First-principles data

Al substituting for Ge in CoNi3GeSi3 in R3 (1 in 4) was studied in TM (remark: doubtful: it includes the strain energy of another functional's geometry), where its substitutional energy equals -1.2 eV.

Ba2Ga2Al2Se7S in Cm was studied in DFT-r2SCAN, where its mean interatomic distance between sulfur and its 2 nearest neighbouring atoms equals 2.286 angstrom and its mean interatomic distance between selenium and its 2 nearest neighbouring atoms equals 2.411 angstrom.

Within mBEEF, Ti₅Cu₂Ni in I4/mmm (remark: doubtful: the average over energy may be far from the value at the Fermi level itself, and can even change the other way) is found to have a mean density of states in a window of roughly ±0.4 eV centred on E_F of 1.473 states/eV per atom.

Within DFT-r2SCAN, the (001) facet of MnSb₂ (manganese diantimonide) in Pa-3 (slab thickness = 12.9 Å) is found to have a mean density of states in a window of roughly ±0.2 eV centred on E_F of 0.325 states/eV per atom, an electron spin polarization in an energy window around E_F of 8.27 % and a largest single-site spin moment (m_max) of 3.774 Bohr magnetons.

Within DFT-HSE06, the (11-20) facet of PbCd₂STe₂ in P3m1 (slab thickness = 7.0 Å) is found to have a calculated band-gap energy of 2.2 eV.

The (11-20) facet of LaRuCo₂ in R3m (slab thickness = 8.3 Å) was studied in r2SCAN+rVV10, where its work function equals 3.7 eV.

A Br atom occupying a Cl lattice site (BrCl) in Rb₂NbCl₆ in Fm-3m (1 of 24 replaced) was studied in r2SCAN+SOC, where its mean density of states in a window of roughly ±0.4 eV centred on E_F equals 0.784 states/eV per atom.

LiI (lithium iodide) in Fm-3m was studied in DFT-r2SCAN, where its volume equals 27 Å3/atom. When LiI (Fm-3m) is measured, the volume is 27.00 Å³/atom (diffraction).

Within DFT-PBEsol, a neutral native As interstitial (Asᵢ) in CaNi₂SiAs in I4mm (25-atom supercell) is found to have a mean density of states in a window of roughly ±0.4 eV centred on E_F of 0.451 states/eV per atom.

Within DFT-r2SCAN, the (11-20) facet of layered hexagonal MgMoN₂ (slab thickness = 4.3 Å) is found to have a surface formation energy of 3.2 J/m².

Within DFT-PBEsol, neutral antisite La on the Pd sublattice (LaPd) (site 3 of 3) in La₂PtPd₅ in Pbam (32-atom supercell) is found to have a mean density of states in a window of roughly ±0.4 eV centred on E_F of 0.237 states/eV per atom.

PtCu2Al in C2/m was studied in PET-OMat-S (machine-learned potential), where its formation enthalpy equals -0.4 eV per atom.

Within MS1, Zr substituting for Sc in Sc3PtGa2Al3 in P-62m (1 in 9) is found to have a mean density of states in a window of roughly ±0.4 eV centred on E_F of 0.294 states/eV per atom.

Within DFT-PBEsol, the (010) facet of La₂AgSi₂ in C2/m (slab thickness = 6.6 Å) is found to have a work function of 3.4 eV.

Within PET-OMat-S (machine-learned potential), Rb₂SrSn₂Se₄ in C2/m is found to have a Hill shear modulus of 7.66 GPa, a Hill-averaged Young's modulus of 20.06 GPa, a Poisson's ratio (Voigt–Reuss–Hill average) of 0.310, a polycrystalline P-wave velocity of 2.538 km/s, a transverse acoustic velocity v_T in polycrystalline form of 1.331 km/s and an elastic-constant Debye temperature T_D of 135.9 K.

Ni substituting for Fe in Rh2O3(II)-type Fe2O3 in Pbcn (1 in 16) was studied in DFT-r2SCAN (remark: doubtful: the run may have ended in a false, metastable or unconverged electronic or spin state), where its substitutional energy equals 4.0 eV.

A (001) film of Nb2VC2 (about 11 Å thick (on the ordered crystal's own axes)) was studied in DFT-HSE06, where its work function equals 3.0 eV.

Ti₈Al₂C₃NO₂ in Cm was studied in MACE-MPA-0 (machine-learned potential), where its Hill shear modulus equals 87.89 GPa, its Hill-averaged Young's modulus equals 220.3 GPa, its Γ-point frequency of the computational cell's topmost phonon branch equals 636.1 1/cm, its ΔE_mix vs. P-6m2 Ti₄AlC₂O and P-6m2 Ti₄AlN₂O equals -2.859 meV/atom, its Poisson's ratio (Voigt–Reuss–Hill average) equals 0.253 and its polycrystalline P-wave velocity equals 7.626 km/s.

Within DFT-r2SCAN, YSc₃Ni₄ in R-3m is found to have a mean density of states in a window of roughly ±0.2 eV centred on E_F of 0.626 states/eV per atom.

The (100) facet of SrRuSn₃ in I4mm (slab thickness = 7.2 Å) was studied in DFT-r2SCAN, where its surface formation energy equals 0.8 J/m².

Within DFT-PBEsol, the (100) facet of Pd₄Au₃Sn in I4/mmm (slab thickness = 8.4 Å) is found to have a work function of 5.0 eV.

Co substituting for Sn in rock-salt SnTe in Fm-3m (1 in 16) was studied in r2SCAN+rVV10, where its substitutional energy equals 1.4 eV.

The (0001) facet of Ir₂Rh in P-3m1 (slab thickness = 13.2 Å) was studied in r2SCAN+SOC, where its surface formation energy equals 2.4 J/m².

The neutral Zn vacancy (VZn) (9-fold site) in Ni₂Zn₃Sn₂ in P6₃/mmc (42-atom supercell) was studied in r2SCAN+rVV10, where its mean density of states in a window of roughly ±0.4 eV centred on E_F equals 0.311 states/eV per atom.

Within DFT-HSE06, Fe3GaSi2 in P6/mmm is found to have a mean density of states in a window of roughly ±0.4 eV centred on E_F of 0.235 states/eV per atom, an electron spin polarization in an energy window around E_F of -25.28 % and a largest single-site spin moment (m_max) of 2.370 Bohr magnetons.

An Y atom occupying a Ta lattice site (YTa) in WC-type tantalum nitride (1 of 18 replaced) was studied in DFT-PBEsol, where its mean density of states in a window of roughly ±0.4 eV centred on E_F equals 0.244 states/eV per atom.

Within DFT-HSE06, LaPt₄Al₃ in C2/m is found to have a calculated band-gap energy of 0.0 eV.

A neutral native N interstitial (Nᵢ) in Ta₃VN₄ in P-6m2 (32-atom supercell) was studied in DFT-PBEsol, where its calculated energy gap between occupied and unoccupied states equals 0.000 eV.

Sn substituting for In in LaPd6In in P4/mmm (1 in 4) was studied in SOGGA11, where its substitutional energy equals -0.5 eV.

GeBiSbTe₄ in P2₁/m was studied in DFT-HSE06, where its calculated band-gap energy equals 0.8 eV. Experimentally, GeBiSbTe4 (trigonal, R-3m) has a band gap of 0.2 eV.

A Zn atom occupying an In lattice site (ZnIn) in Sc₃In₂Al₂N₇ in R-3m (25% Zn doping) was studied in optPBE-vdW, where its total magnetization of the cell equals 0.947 Bohr magnetons and its largest single-site spin moment (m_max) equals 0.310 Bohr magnetons.

PdTl₂Cl₆ in Fm-3m was studied in MGGAC, where its calculated band-gap energy equals 1.4 eV.